Measurements on unstrained BiFeO3 (perovskite, R3c) find an ordered moment of 3.7 μB (for Fe, neutron diffraction).
Task: estimate the DFT (PBEsol) result for alpha-BiFeO3 (ε_biax = +2% in the (11-20) plane).
Answer: hole effective mass mh* harmonically averaged over directions 3.051 mₑ, highest spin moment of any atom 3.543 Bohr magnetons, strain energy 4.561 meV/atom and average of the two in-plane principal stresses (tension taken as positive) 2.946 GPa

Experiment gives Sr2CaIrO6 (P21/c) an ordered moment of 1.33 μB (for Ir, by neutron diffraction).
Q: What does DFT (PBEsol) give for Sr2CaIrO6 in P21/c (remark: not the ground state; doubtful: differences from other cells or methods may come from unequal k-meshes, smearings or other settings)?
A: The highest spin moment of any atom is 1.200 Bohr magnetons.

Q: What does r2SCAN meta-GGA give for CoPt3Al2 in P4mm (in the CoNi3Al2 lattice) (remark: doubtful)?
A: The net magnetic moment μ is 0.19 μB per atom.

Q: What does r2SCAN meta-GGA give for KLa2NbO6 in C2/m (remark: doubtful)?
A: The hole effective mass mh* harmonically averaged over directions is 3.047 mₑ.

Task: estimate the HSE06 hybrid DFT result for PbSiP2 in I-42d.
Answer: formation energy per atom -0.03 eV atom⁻¹

As measured, C7H7ClO4 (P-1) at ambient pressure has a volume of 10.36 Å³/atom (120 K, diffraction).
Q: What does rVV10 give for C7H7ClO4 in P-1 (at p = 1 GPa)?
A: The volume per atom is 9.5 Å³/atom.

Task: estimate the PET-OMAD-S (machine-learned potential) result for Ta2Nb7 in C2/m.
Answer: volume per atom 17.6 Å³/atom

Q: What does r2SCAN meta-GGA give for BaMgIn3 in I-4m2 (at p = 3 GPa)?
A: The volume per atom is 27.6 Å³/atom.

Task: estimate the HSE06+D3 result for CdI2-type SiS2 in P-3m1 (under +4.5% shear between [0001] and [1-100]).
Answer: calculated min. direct gap 2.849 eV, strain energy 0.604 meV/atom and stress in shear 0.213 GPa

Task: estimate the r2SCAN meta-GGA result for MgScTi4Ni6 in I4/mmm (-2.4% uniaxial strain along [110]).
Answer: unit-cell edge length a 4.253 Å, c 18.48 Å, density 6.095 g/cm³, average nearest-neighbour interatomic distance 2.545 Å, minimum first-shell distance around Ni 2.459 Å and maximum first-shell bond length around nickel 3.064 Å

Task: estimate the DFT (PBEsol) result for Ru7Al2 in P-3m1 (in the Fe7Al2 lattice).
Answer: calculated energy gap 0.00 eV

Task: estimate the optB88-vdW result for Mg4CdHgS6 in P2/m.
Answer: me* 0.27 mₑ

Q: What does SevenNet-l3i5 (machine-learned potential) give for SrMgPd4Sn2 in R-3m?
A: The formation energy per atom is -0.70 eV atom⁻¹.

Task: estimate the MACE-MPA-0 (machine-learned potential) result for Ca3ZnO in Pm-3m (ε_biax = +2% in the (110) plane).
Answer: strain energy 5.569 meV/atom and average of the two in-plane principal stresses (tension taken as positive) 1.908 GPa

Q: What does SevenNet-l3i5 (machine-learned potential) give for MnPt15 in Pm-3m (remark: without LO-TO splitting)?
A: The top zone-centre optical mode is 201 1/cm.

In experiments on unstrained Xe (solid, Fm-3m), the band gap is 9.3 eV (55 K).
Task: estimate the HSE06+D3 result for Xe in P63/mmc (-3.6% biaxial strain in the (0001) plane).
Answer: calculated min. direct gap 7.346 eV, strain energy 2.906 meV/atom and average of the two in-plane principal stresses (tension taken as positive) -0.183 GPa

Task: estimate the DFT (PBEsol) result for CaPdBN in P4/nmm (ε_biax = +3% in the (110) plane).
Answer: volume per atom 13.8 Å³/atom

Q: What does rMS-RPBEl give for V8Pt in I4/mmm?
A: The volume per atom is 13.5 Å³/atom.

Q: What does DFT (PBEsol) give for Mn3FeCo2Ni6 in Pmm2 (-1% biaxial strain in the (001) plane)?
A: The calculated energy gap is 0.00 eV.

Task: estimate the DFT (PBEsol) result for Sc7AlN8 in Imm2 (at p = 8 GPa).
Answer: hole effective mass mh* harmonically averaged over directions 0.351 mₑ

Q: What does DFT (PBEsol) give for In4SbAs3Ge4S4 in R3m (in the In4SbAs3Sn4S4 lattice)?
A: The calculated energy gap is 0.00 eV.

Task: estimate the r2SCAN meta-GGA result for Ag2Sb2MnS6 in C2/m.
Answer: formation energy per atom -0.37 eV atom⁻¹

Q: What does AM05 give for WPdNi6 in P4/mmm?
A: The density of states within about 0.2 eV of the Fermi energy is 0.856 states/eV per atom.

Task: estimate the HSE06 hybrid DFT result for C10H16N2O8Pd in P1 (at p = 1.5 GPa).
Answer: calculated min. direct gap 4.384 eV

Q: What does DFT (PBEsol) give for Zr2InB in R-3m?
A: The formation energy per atom is -0.48 eV atom⁻¹.

As measured, ZrTiO4 (orthorhombic, Pbcn) has a density of 5.06 g/cm³.
Q: What does r2SCAN meta-GGA give for ZrTiO4 in P2/c?
A: The unit-cell edge length a is 4.907 Å, the cell length b is 5.190 Å, the c is 5.053 Å, the density is 5.286 g/cm³, the average nearest-neighbour interatomic distance is 1.930 Å and the cell angle beta (conventional cell) is 97.41 °.

Task: estimate the PET-OMat-S (machine-learned potential) result for Pt3NiGe4 in Pm.
Answer: lowest zone-centre optic mode frequency (negative when imaginary) 53.06 1/cm

Task: estimate the mBJ result for Li2Ba2SbBi in P-6m2.
Answer: hole effective mass mh* harmonically averaged over directions 0.273 mₑ

Q: What does PET-OMat-S (machine-learned potential) give for In7AlN4P4 in P3m1?
A: The elastic stiffness c44 is 27.78 GPa, the VRH Poisson's ratio is 0.314, the calculated Vickers hardness (empirical relation) is 5.159 GPa, the vL (polycrystal) is 4.932 km s⁻¹, the transverse wave speed cT in a polycrystalline solid is 2.571 km s⁻¹ and the Debye temperature from elastic constants is 314.0 K.

Q: What does AM05 give for Cs2LiCoF6 in P-3m1?
A: The net magnetic moment μ is 0.40 μB per atom.

Task: estimate the HSE06 hybrid DFT result for Ta2V3W in R-3m (+2% biaxial strain in the (11-20) plane, other dimensions held).
Answer: density of states within about 0.2 eV of the Fermi energy 0.314 states/eV per atom, strain energy 20.17 meV/atom and average of the two in-plane principal stresses (tension taken as positive) 9.977 GPa

Q: What does DFT (PBEsol) give for Sc5RuAu4 in P4/mmm?
A: The density of states within about 0.2 eV of the Fermi energy is 0.709 states/eV per atom.